Simulation summary

Measurements on InSb (Immm) find a = 3.18 Å (synchrotron X-ray diffraction, on the paper's own axes). Measurements on InSb (cubic -43m, F-43m) find a density of 5770 kg/m³. According to DFT-PBEsol, indium(III) antimonide (InSb) (Immm) has an a of 3.169 Å, a unit-cell parameter b of 5.565 Å, a lattice parameter c of 5.990 Å, a mass per unit volume of 7.437 g cm⁻³, a mean distance to the closest neighbouring atom of 2.995 Å and a smallest first-neighbour distance of antimony of 2.995 Å.
According to DFT-PBEsol, ordered Si0.5Ge0.5 (Cc) has an a of 7.839 Å, a unit-cell parameter b of 15.67 Å, a lattice parameter c of 6.786 Å, a mass per unit volume of 3.931 g cm⁻³, a mean distance to the closest neighbouring atom of 2.380 Å and a lattice angle β of the conventional cell of 125.3 deg.
In the lab, NiTa2O6 (tetragonal, FeTa2O6 type, P42/mnm) shows a = 4.71, c = 9.12 Å. According to DFT (LDA), NiTa2O6 (P42/mnm) (spins ferromagnetic) has an a of 4.685 Å, a lattice parameter c of 8.947 Å, a mass per unit volume of 8.736 g cm⁻³ and a mean distance to the closest neighbouring atom of 1.976 Å.
When unstrained Ti2N (P42/mnm) is measured, the density is 4.913 g/cm³ (X-ray density). When unstrained Ti2N (δ', I41/amd) is measured, a = 4.14, c = 8.805 Å (298 K, nominal composition, outside single-phase range). According to DFT-PBEsol, delta′-dititanium nitride (biaxially strained by -2% in the (001) plane) has an a of 4.026 Å, a lattice parameter c of 8.876 Å, a mass per unit volume of 5.067 g cm⁻³, a mean distance to the closest neighbouring atom of 2.020 Å, a smallest first-neighbour distance of titanium of 2.020 Å and a maximum first-shell bond length around titanium of 2.046 Å.
According to DFT-PBEsol, Si4TaTi2Zr (Pmmm) (at 6 GPa) has an a of 3.599 Å, a unit-cell parameter b of 4.342 Å, a lattice parameter c of 7.539 Å, a mass per unit volume of 6.768 g cm⁻³, a mean distance to the closest neighbouring atom of 2.590 Å and a smallest first-neighbour distance of silicon of 2.574 Å.
At the DFT-PBEsol level, Ba2O6SnTi (P4/mmm) (at 4 GPa) shows an a of 5.689 Å, a lattice parameter c of 4.041 Å, a mass per unit volume of 6.822 g cm⁻³ and a mean distance to the closest neighbouring atom of 2.153 Å.
According to DFT-PBEsol, GeSc2Se2Te2 (I-4m2) (+0.8% biaxial strain in the (001) plane) has an a of 5.633 Å, a lattice parameter c of 11.39 Å, a mass per unit volume of 5.288 g cm⁻³, a mean distance to the closest neighbouring atom of 2.775 Å, a smallest first-neighbour distance of germanium of 2.819 Å and a maximum first-shell bond length around germanium of 2.885 Å.
At the DFT-PBE level, AsGaInP (P-4m2) (biaxially strained by -1.2% in the (110) plane) shows an a of 4.126 Å, a lattice parameter c of 11.61 Å, a mass per unit volume of 4.884 g cm⁻³, a mean distance to the closest neighbouring atom of 2.492 Å, a smallest first-neighbour distance of gallium of 2.436 Å and a maximum first-shell bond length around gallium of 2.482 Å.
At the DFT-r2SCAN level, Al10Ba10BiIn (Pmm2) (biaxially strained by +0.8% in the (001) plane) shows an a of 6.123 Å, a unit-cell parameter b of 11.37 Å, a lattice parameter c of 10.51 Å, a mass per unit volume of 4.465 g cm⁻³, a mean distance to the closest neighbouring atom of 3.183 Å and a smallest first-neighbour distance of bismuth of 3.538 Å.
According to DFT-PBE, Cr6ErIn6 (Cmmm) has an a of 5.828 Å, a unit-cell parameter b of 9.207 Å and a lattice parameter c of 9.478 Å.
When MoPt2 (Immm) is measured, a = 2.748, b = 3.915, c = 8.238 Å (diffraction, on the paper's own axes). At the DFT-PBEsol level, MoPt2 (Immm) shows an a of 2.745 Å, a unit-cell parameter b of 3.932 Å, a lattice parameter c of 8.262 Å, a mass per unit volume of 18.11 g cm⁻³, a mean distance to the closest neighbouring atom of 2.715 Å and a smallest first-neighbour distance of molybdenum of 2.745 Å.
Experiment gives Ti0.5Zr0.5O2 (orthorhombic, Pbcn) at ambient pressure a density of 5.15 g/cm³ (theoretical density from unit cell). At the DFT-r2SCAN level, ordered Ti0.5Zr0.5O2 (R-3m) (at 10 GPa) shows an a of 3.491 Å, a lattice parameter c of 33.36 Å, a mass per unit volume of 5.746 g cm⁻³ and a mean distance to the closest neighbouring atom of 2.058 Å.
At the PBE+D3(BJ) level, AlB3N4 (P-6m2) shows an a of 2.706 Å, a lattice parameter c of 13.03 Å, a mass per unit volume of 2.320 g cm⁻³ and a mean distance to the closest neighbouring atom of 1.563 Å.
At the DFT-PBEsol level, Hf2N5Ti2V (I4/mmm) (biaxially strained by +1% in the (001) plane) shows an a of 3.095 Å, a lattice parameter c of 21.46 Å, a mass per unit volume of 9.271 g cm⁻³, a mean distance to the closest neighbouring atom of 2.072 Å, a smallest first-neighbour distance of titanium of 1.981 Å and a maximum first-shell bond length around titanium of 2.253 Å.
At the DFT-PBEsol level, ordered In0.6Ga0.4Sb (R3m) (biaxially strained by -1% in the (0001) plane) shows an a of 4.454 Å, a lattice parameter c of 55.48 Å, a mass per unit volume of 5.711 g cm⁻³, a mean distance to the closest neighbouring atom of 2.709 Å, a smallest first-neighbour distance of antimony of 2.647 Å and a maximum first-shell bond length around antimony of 2.818 Å.
According to DFT-PBEsol, ordered Sn0.75Ge0.25O2 (C2/m) (biaxially strained by +2% in the (001) plane) has an a of 9.498 Å, a unit-cell parameter b of 6.403 Å, a lattice parameter c of 4.594 Å, a mass per unit volume of 6.617 g cm⁻³, a mean distance to the closest neighbouring atom of 1.979 Å and a smallest first-neighbour distance of germanium of 1.938 Å.
According to DFT-r2SCAN, CuGaO8W2 (P2) (-2.4% strain applied along the [001] axis) has an a of 4.647 Å, a unit-cell parameter b of 5.701 Å, a lattice parameter c of 4.807 Å, a mass per unit volume of 8.201 g cm⁻³, a mean distance to the closest neighbouring atom of 1.872 Å and a smallest first-neighbour distance of copper of 2.043 Å.
As measured, As3HSr5 (P63/mcm) has a = 8.917, c = 7.302 Å (diffraction). According to DFT-PBEsol, As3HSr5 (P63/mcm) has an a of 8.891 Å, a lattice parameter c of 6.996 Å, a mass per unit volume of 4.603 g cm⁻³ and a mean distance to the closest neighbouring atom of 2.994 Å.
At the DFT-PBEsol level, Cd2MgTe4Zn (P2221) shows an a of 6.384 Å, a unit-cell parameter b of 12.76 Å, a lattice parameter c of 6.348 Å, a mass per unit volume of 5.299 g cm⁻³ and a mean distance to the closest neighbouring atom of 2.718 Å.
At the DFT-r2SCAN level, KCaZrTaO6 (F-43m) (at 2 GPa) shows an a of 8.090 Å, a mass per unit volume of 5.611 g cm⁻³, a mean distance to the closest neighbouring atom of 2.162 Å, a smallest first-neighbour distance of calcium of 2.861 Å, a maximum first-shell bond length around calcium of 2.861 Å and a volumetric change of -1.049 %.
According to DFT-PBEsol, Bi2O6SnZn (R3) has an a of 5.712 Å, a lattice parameter c of 14.21 Å, a mass per unit volume of 8.662 g cm⁻³ and a mean distance to the closest neighbouring atom of 2.093 Å.
At the rev-vdW-DF2 level, Ge3SSe3Sn (Pm) shows an a of 4.426 Å, a unit-cell parameter b of 3.902 Å, a lattice parameter c of 11.01 Å, a mass per unit volume of 5.289 g cm⁻³, a mean distance to the closest neighbouring atom of 2.562 Å and a lattice angle β of the conventional cell of 90.10 deg.
According to DFT-PBE, CdHgAsI (R3m) (+0.75% biaxial strain in the (11-20) plane) has an a of 4.610 Å, a lattice parameter c of 23.41 Å, a mass per unit volume of 5.996 g cm⁻³, a mean distance to the closest neighbouring atom of 2.716 Å, a smallest first-neighbour distance of iodine of 3.098 Å and a maximum first-shell bond length around iodine of 3.318 Å.
According to DFT-PBEsol, B4GaP5 (Cm) (biaxially strained by +1.2% in the (001) plane) has an a of 11.13 Å, a unit-cell parameter b of 3.341 Å, a lattice parameter c of 8.168 Å, a mass per unit volume of 3.363 g cm⁻³, a mean distance to the closest neighbouring atom of 2.005 Å and a smallest first-neighbour distance of phosphorus of 1.959 Å.